Task: estimate the PBEsol result for orthorhombic mercury thiogallate in Ama2 (+1.2% biaxial strain in the (001) plane).
Answer: calculated band gap Eg 0.6 eV
In the lab, unstrained HgGa2S4 (phase not stated) shows a band gap of 2.84 eV (direct).

Task: estimate the LDA result for trigonal CV2 in P-3m1.
Answer: calculated band gap Eg 0.0 eV
Measurements on VC0.5 (alloy, orthorhombic, Pbcn) find a band gap of 0 eV (a metal, no gap).

Task: estimate the PBEsol result for AlGa3P4 in P-43m (+2.4% biaxial strain in the (001) plane) (remark: doubtful).
Answer: static relative permittivity 13

Q: What does PET-OMAD-S (machine-learned potential) give for zinc-blende GaN in F-43m?
A: The Hill-averaged shear modulus GH is 100.0 GPa, the E_Hill is 253.0 GPa, the C11 is 260.4 GPa, the C12 is 138.8 GPa and the C44 is 139.6 GPa.
In the lab, it shows a C11 of 285 GPa (4.7 K, picosecond acoustics). In the lab, GaN (F-43m) shows a Young's modulus of 293 GPa (film, Berkovich nanoindentation), a C12 of 149 GPa (film, 515 nm, 295 K, surface Brillouin scattering) and a C44 of 157.7 GPa (film, 515 nm, 295 K, surface Brillouin scattering). In the lab, GaN (P63mc) shows a shear modulus of 118 GPa.

Q: What does PBE give for L10 PdMn in P4/mmm (remark: not the ground state)?
A: The DOS near EF (about ±0.2 eV) is 0.417 states/eV per atom, the mean Fermi speed is 5.652 10⁵ m/s, the spin polarization near EF is -39.80 % and the maximum local spin moment is 3.952 μ_B.
In the lab, PdMn (CuAuI type, P4/mmm) shows an ordered moment of 4.4 μB (for Mn, 298 K, neutron diffraction).

Q: What does PBE+D3(BJ) give for trigonal GeSSe in P3m1?
A: The Hill-averaged shear modulus GH is 22.68 GPa, the E_Hill is 57.04 GPa, the C11 is 129.4 GPa, the C12 is 42.85 GPa, the C13 is 14.81 GPa and the C33 is 33.71 GPa.

Q: What does PW91 give for SrSnS2 in Pmm2?
A: The effective mass of electrons is 0.21 m_e.

Task: estimate the LDA result for trigonal LiMo3Se6 in P-3m1 (remark: doubtful: it includes the strain energy of another functional's geometry).
Answer: ΔEf -0.6 eV/atom

Q: What does PBE give for monoclinic YScGaN3 in Cm (-3% biaxial strain in the (001) plane)?
A: The mh* (harmonic average over directions) is 0.331 m_e.

Task: estimate the PBEsol result for tetragonal ordered Cd0.5Zn2.5As2 in P-42m (remark: doubtful).
Answer: DOS near EF (about ±0.2 eV) 0.182 states/eV per atom

Q: What does SevenNet-0 (machine-learned potential) give for Ti4NbN5 in R-3m (+3% uniaxial strain along [0001])?
A: The strain energy per atom is 5.649 meV per atom and the uniaxial stress (tension positive) is 6.463 GPa.

Q: What does GLLB-SC give for GaAlO3 in R3c (-1.6% biaxial strain in the (0001) plane)?
A: The effective mass of electrons is 0.38 m_e.